First-principles data

Compound	Symmetry	Case	measured	Functional	Remark	Computed band gap [eV]
tetragonal B2Te5	I4/m, no. 87	-	-	PBEsol	-	0.6
monoclinic BiSb3SeTe5	Cm, no. 8	+2.4% equibiaxial strain in (010), other strain components zero	-	PBE+D3(BJ)	doubtful: the gap is so narrow that the bands may be crossed or inverted	0.1
MgCdHgSe3	P3m1	+1.6% biaxial strain in the (11-20) plane, other dimensions held	-	mBJ	-	1.2
orthorhombic lead zirconium oxide	Amm2, no. 38	under +1.12% shear between [001] and [010]	-	HSE06@PBE	-	3.6
rhombohedral sodium tetrachloroindate	R-3m, no. 166	-	-	PBE	-	1.6
trigonal hafnium orthosilicate	P-3m1, no. 164	at the lattice parameters of GeSiO4	unstrained HfSiO4 (amorphous): band gap = 6.0 eV	HSE06@PBE	-	5.4
monoclinic Ga2B3N3P2	Cm, no. 8	-	-	PBEsol	-	1.0
CuAu-I-type GaAs0.5Sb0.5	-	-	GaAs0.5Sb0.5 (alloy, F-43m): band gap = 0.81 eV	HSE06	-	0.5
orthorhombic K3TaNb2O9	Amm2, no. 38	+4.5% equibiaxial strain in (100), other strain components zero	-	mBJ	-	3.4
tetragonal KMgBi	P4/nmm, no. 129	-	band gap = 0.02 eV (single crystal, 5.2 K, scanning tunnelling spectroscopy)	LDA	-	0.5
monoclinic PtCu3	C2/m, no. 12	-2.25% equibiaxial strain in (100), other strain components zero	unstrained PtCu3 (disordered fcc (A1), Fm-3m): band gap = 0 eV (metallic, no gap)	r2SCAN	-	0.0
trigonal Mo3ReS5Se3	P3m1, no. 156	-	-	r2SCAN+D3(BJ)-ATM	-	0.0
hexagonal SnReSe4	P-6m2, no. 187	under +3.6% shear between [11-20] and [1-100]	-	r2SCAN+rVV10	-	0.0
hexagonal copper(I) gallium oxide	P63/mmc, no. 194	at the lattice parameters of CuAlO2	unstrained CuGaO2 (phase not stated): optical gap = 3.6 eV (direct absorption edge, at F and L points)	PBE	-	1.2
cubic Sr2FeH6	Fm-3m, no. 225	-	-	HSE06	-	3.8
BaSrHf2O6	P4/mmm	-	-	PBE	-	3.6